DFT results

| Compound | Space group | System | Functional | Result | lab value |
|---|---|---|---|---|---|
| ordered Mg$_{0.5}$Zn$_{0.5}$O | R$\bar{3}$m, rhombohedral | under biaxial strain of +1.6% in the (0001) plane | rigid-ion Morse (force field) | cell volume per atom 9.5 Å^3/atom | - |
| hcp Cd | P6$_3$/mmc, hexagonal | at a pressure of 3 GPa | PET-OMAD-S (machine-learned potential) | cell volume per atom 19.9 Å^3/atom | Cd (P63/mmc) at ambient pressure: volume 21.59 Å³/atom (diffraction) |
| Zn3P2 | Pn-3m | - | PBE | density of states N(E) averaged over approximately E$_F$ ± 0.2 eV 0.116 states/eV per atom | - |
| VTa$_2$NbO$_8$ | Cmmm, orthorhombic | - | revPBE | magnetic moment 0.27 Bohr magnetons per atom | - |